DFT results

When L12 Rh$_{3}$Ta is calculated with MACE-MPA-0 (a learned potential that was trained on PBE), at its own relaxed structure and not DFT's, the heat of formation is -0.61 eV per atom.
Experiment gives Tl2SeO4 (Pnma) a = 7.939, b = 6.084, c = 10.965 Å (diffraction, on the paper's own axes). We ran r2SCANh on beta-K2SO4-type thallium(I) selenate and found that its lattice constant a is 8.045 angstrom, its unit-cell edge length b is 5.863 angstrom and its unit-cell edge length c is 11.273 angstrom.
We ran BLYP on Pb$_{3}$Y$_{5}$ in P6$_{3}$/mcm, #193 and found that its lattice constant a is 9.170 angstrom and its unit-cell edge length c is 6.789 angstrom.
Experimentally, CrN (Fm-3m) has a Young's modulus of 400 GPa (298 K). Experimentally, CrN (Fm-3m) has a Poisson's ratio of 0.22 (film) and a C11 of 540 GPa (film, X-ray diffraction strain analysis of a polycrystalline coating). When rock-salt chromium mononitride in Fm$\bar{3}$m, #225 is calculated with DFT-r2SCAN, the polycrystalline Young's modulus E is 470 GPa, the ν (polycrystalline) is 0.208, the elastic modulus C$_{11}$ is 611 GPa, the elastic modulus C$_{12}$ is 97.0 GPa, the elastic modulus C$_{13}$ is 97.0 GPa and the elastic modulus C$_{33}$ is 611 GPa.
In experiments on NaMgF3 (Pnma), the formation enthalpy is -1716 kJ/mol (298 K). When NaMgF3 in Pnma is calculated with HSE06+D3, the heat of formation is -3.44 eV per atom.
In the lab, AlPd (phase not stated) shows a formation enthalpy of -180 kJ/mol. When B2 AlPd is calculated with revPBE+D3, the heat of formation is -0.90 eV per atom.
When BiTaO4 (P-1) is measured, the band gap is 2.77 eV (powder, UV-visible diffuse reflectance). We ran DFT-HSE06 on orthorhombic bismuth tantalate (on the r2SCAN structure) and found that its theoretical direct gap E$_{g}$^dir is 4.49 eV.
We ran r2SCAN+rVV10 on LaVO$_{4}$ (lanthanum vanadate) in P2$_{1}$/c, #14 and found that its E$_{coh}$ is 6.74 eV per atom.
We ran revPBE+D3 on santarosaite (copper metaborate) and found that its spin magnetic moment μ$_{S}$ on the copper atom is 0.64 μB.
As measured, GaBO3 (R-3c) has a = 4.566, c = 14.176 Å (100 K, diffraction). We ran DFT-PBEsol on calcite-type gallium borate and found that its lattice constant a is 4.588 angstrom and its unit-cell edge length c is 14.196 angstrom.
Measurements on Ti (P63/mmc) find a bulk modulus of 107.7 GPa (293 K). We ran PBE+D3 on α-titanium and found that its bulk modulus B is 121 GPa.
As measured, In3Pd2 (P-3m1) has a formation enthalpy of -276.1 kJ/mol, or -0.5724 eV/atom (powder, 320 K, tin solution calorimetry). When In$_{3}$Pd$_{2}$ in P$\bar{3}$m1, #164 is calculated with AM05, the heat of formation is -0.50 eV per atom.
As measured, Ga3SmK3B12S12I (P6322) has a = 12.921, c = 9.318 Å (293 K, diffraction). When Ga$_{3}$SmK$_{3}$B$_{12}$S$_{12}$I in P6$_{3}$22, #182 is calculated with revPBE, the lattice constant a is 13.205 angstrom and the unit-cell edge length c is 9.462 angstrom.
In the lab, Zr2Ag (I4/mmm) shows a volume of 21.08 Å³/atom (diffraction). When Zr2Ag in I4/mmm is calculated with revTPSS, the volume per atom is 20.8 Å³/atom.
In experiments on Ni3Al (Pm-3m), the bulk modulus is 170 GPa. We ran r2SCAN+rVV10 on gamma′-trinickel aluminide in Pm$\bar{3}$m, #221 and found that its bulk modulus B is 208 GPa.
We ran vdW-DF3-opt2 on chalcopyrite copper aluminum telluride and found that its heat of formation is -0.32 eV per atom.